DD-RSH-CAM gives Cr on Cu's site in Cu3PSe4 [Pmn21] (site 2a at 0 0.15 0) a (+1/0) level relative to the valence band maximum of 0.67 eV and a (+1/0) level's depth below the conduction band minimum of 0.60 eV.

DFT (r2SCAN) predicts that FeCo2Pt5 [Pbam] has an EFG asymmetry parameter η at the Fe site of 0.30.

r2SCAN with spin–orbit coupling predicts that K<sub>2</sub>FeIO<sub>6</sub> [Fm-3m, no. 225] has an orbital magnetic moment of iron with spins along c of 0.017 μB and an orbital moment μ<sub>L</sub> of Fe for spins parallel to the a axis of 0.017 μB.

r2SCAN+rVV10 predicts that a-Sb<sub>0.17</sub>Se<sub>0.68</sub>S<sub>0.15</sub> has a mean coordination number ⟨r⟩ of 2.180 and a formation energy of -0.020 eV/atom.

HSE06 with spin–orbit coupling predicts that holes in the valence band of Sr<sub>3</sub>Ge<sub>2</sub>N<sub>2</sub> [P2<sub>1</sub>/m, no. 11] has a thermoelectric power (TEP) at 900 K with doping of 1e+18 per cubic centimetre of -9 μV/K.

DFT (r2SCAN) predicts that YMgGaS4 [Imma] has a polaron mass for holes of 1.6 m0.

DFT (r2SCAN) gives the Mössbauer signal from 193Ir nuclei in CaPtIrO<sub>6</sub> [P-31c, no. 163] a quadrupole splitting (QS) at the Ir site of 1.69 mm/s, an electric field gradient V<sub>zz</sub> at Ir of 10.9 ×10²¹ V/m² and an EFG asymmetry parameter η at the Ir site of 0.00.

r2SCAN with spin–orbit coupling predicts that YCo<sub>2</sub>NiB [P4/mmm, no. 123] has a magneto-crystalline anisotropy energy density K<sub>MCA</sub> of 0.089 MJ/m³ and a magnetic anisotropy energy (MAE) of 0.018 meV per magnetic atom.

r2SCAN with HSE06 band edges gives interstitial Ga in ZnGa2S4 [P-42m] (remark: further charges may be stable) a (+3/+1) level relative to the valence band maximum of 2.19 eV and a (+3/+1) level's depth below the conduction band minimum of 0.98 eV.

In the lab, Ba2Ag2CoO2Se2 (I4/mmm) shows a band gap of 1.49 eV (optical). hybrid DFT (HSE06) gives Ba<sub>2</sub>Ag<sub>2</sub>CoO<sub>2</sub>Se<sub>2</sub> [I4/mmm, no. 139] a calculated smallest direct gap of 1.89 eV.

DFT (r2SCAN) gives Pd<sub>2</sub>Cu<sub>2</sub>Ag<sub>2</sub>Au [C2/m, no. 12] an Au NQCC (absolute value) of 116 MHz and a highest nuclear quadrupole resonance frequency of gold of 58.0 MHz.

DFT (r2SCAN) gives SrNiN [P4/mmm, no. 123] a Ni 3d electron count per atom (filled states) of 8.6, a normalized first moment of the occupied Ni 3d projected density of states about E<sub>F</sub> of -2.17 eV, a N 2p electron count per atom (filled states) of 4.5 and a normalized first moment of the occupied N 2p projected density of states about E<sub>F</sub> of -3.86 eV.

DFT (r2SCAN) gives BaIrGa<sub>4</sub> [Pmma, no. 51] an Ir NQCC (absolute value) of 99.3 MHz and a highest nuclear quadrupole resonance frequency of iridium of 50.6 MHz.

r2SCAN with spin–orbit coupling predicts that FePt<sub>2</sub> [I4/mmm, no. 139] has an orbital magnetic moment of iron with spins along c of 0.055 μB, an orbital magnetic moment of platinum with spins along c of 0.066 μB, an orbital moment μ<sub>L</sub> of Fe for spins parallel to the a axis of 0.058 μB and an orbital moment μ<sub>L</sub> of Pt for spins parallel to the a axis of 0.071 μB.

DFT (r2SCAN) predicts that Pd<sub>4</sub>Pt<sub>3</sub>Au<sub>2</sub> [C2/m, no. 12] has an electric field gradient V<sub>zz</sub> at Au of -2.25 ×10²¹ V/m², an EFG asymmetry parameter η at the Au site of 0.85, an Au NQCC (absolute value) of 29.8 MHz and a highest nuclear quadrupole resonance frequency of gold of 16.6 MHz.

r2SCAN with HSE06 band edges predicts that ruthenium substituting for titanium in tetragonal BaTiO<sub>3</sub> [P4mm, no. 99] (growth conditions most conducive to defect formation) (remark: By its imaginary polar vibration the perfect crystal would distort at 0 K, and these numbers are for the undistorted form) has a formation energy for E<sub>F</sub> in the middle of the band gap of -0.11 eV.

DFT (r2SCAN) gives Ag<sub>3</sub>Au<sub>3</sub>Al<sub>2</sub> [P-62m, no. 189] an electric field gradient V<sub>zz</sub> at Au of -10.8 ×10²¹ V/m², an EFG asymmetry parameter η at the Au site of 0.72, an Au NQCC (absolute value) of 143 MHz and a highest nuclear quadrupole resonance frequency of gold of 77.5 MHz.

DFT (r2SCAN) gives SrAl<sub>2</sub>O(BO<sub>3</sub>)<sub>2</sub> [R-3c, no. 167] (at T = 300 K) a κ<sub>L</sub> along a in a single 100 nm grain of 3.1 W/m·K, an intragrain lattice thermal conductivity along b for a grain size of 100 nm of 3.1 W/m·K and a c-axis lattice thermal conductivity of a single 100 nm grain of 2.5 W/m·K.

r2SCAN+rVV10 with HSE06 band edges predicts that a native gold interstitial in Au(SeO<sub>3</sub>)Cl [P-1, no. 2] (Δμ from equilibrium with the host's decomposition products) (remark: further charges may be stable) has a defect formation energy at the valence band maximum (q = +2) of -1.26 eV.

DFT (r2SCAN) gives Mg<sub>4</sub>Au<sub>2</sub>In<sub>5</sub> [P2/m, no. 10] an electric field gradient V<sub>zz</sub> at Au of 16.6 ×10²¹ V/m², an EFG asymmetry parameter η at the Au site of 0.53, an Au NQCC (absolute value) of 219 MHz and a highest nuclear quadrupole resonance frequency of gold of 115 MHz.

r2SCAN+rVV10 gives C<sub>18</sub>H<sub>42</sub>O<sub>2</sub>OsP<sub>2</sub> [P-1, no. 2] an electric field gradient V<sub>zz</sub> at Os of 50.1 ×10²¹ V/m², an EFG asymmetry parameter η at the Os site of 0.80, an Os NQCC (absolute value) of 1043 MHz and a highest nuclear quadrupole resonance frequency of osmium of 574 MHz.

r2SCAN+rVV10 predicts that the Mössbauer signal from 121Sb nuclei in Y<sub>10</sub>NiSb<sub>5</sub> [Pmc2<sub>1</sub>, no. 26] has a ⟨δ⟩ relative to InSb of 1.77 mm/s.

r2SCAN+rVV10 predicts that BaAuCrTe<sub>3</sub> [P2<sub>1</sub>/m, no. 11] has an Au NQCC (absolute value) of 80.3 MHz and a highest nuclear quadrupole resonance frequency of gold of 40.5 MHz.

r2SCAN+rVV10 predicts that ordered CuAlTe<sub>1.5</sub>S<sub>0.5</sub> [C2, no. 5] has an rms atomic displacement of copper per Cartesian direction at 298 K of 0.125 Å, an rms atomic displacement of aluminum per Cartesian direction at 298 K of 0.101 Å, an rms atomic displacement of tellurium per Cartesian direction at 298 K of 0.097 Å and an rms atomic displacement of sulfur per Cartesian direction at 298 K of 0.097 Å.

hybrid DFT (HSE06) gives CaAg<sub>2</sub>F<sub>6</sub> [P-1, no. 2] a largest sphere-integrated Ag moment magnitude of 0.62 μB and a largest sphere-integrated F moment magnitude of 0.11 μB.

DFT (r2SCAN) predicts that Sm<sub>2</sub>Zn(SO<sub>4</sub>)<sub>2</sub>(TeO<sub>3</sub>)<sub>2</sub> [P-1, no. 2] (at T = 300 K) has a wavenumber below which vibrational modes carry 90% of the heat current of 152 cm-1.

r2SCAN with spin–orbit coupling predicts that Fe2Ni7 [P-62m] has an orbital magnetic moment of iron with spins along c of 0.047 μB and an orbital moment μ<sub>L</sub> of Fe for spins parallel to the a axis of 0.053 μB.

r2SCAN+U gives Cs<sub>2</sub>UMo<sub>3</sub>O<sub>12</sub> [P2/c, no. 13] a total spin magnetization with SOC of 1.99 μB per formula unit.

DFT (r2SCAN) predicts that the 197Au Mössbauer spectrum of Ca8Pt3Au2 [Cmmm] has a quadrupole splitting (QS) at the Au site of -0.72 mm/s, an electric field gradient V<sub>zz</sub> at Au of -6.80 ×10²¹ V/m² and an EFG asymmetry parameter η at the Au site of 0.03.

r2SCAN+rVV10 predicts that the orthorhombic Nb<sub>2</sub>C(100)/orthorhombic BiTaO<sub>4</sub>(100) interface has an interface dipole barrier of -0.69 eV.

DFT (r2SCAN) predicts that a neutral antimony vacancy in Zr<sub>5</sub>GeSb<sub>3</sub> [P6<sub>3</sub>/mcm, no. 193] (Sb-rich conditions) has a formation energy of the unrelaxed defect of 3.61 eV.

hybrid DFT (HSE06) predicts that Rb<sub>2</sub>MgCrF<sub>6</sub> [I4/mmm, no. 139] has a calculated smallest direct gap of 4.47 eV.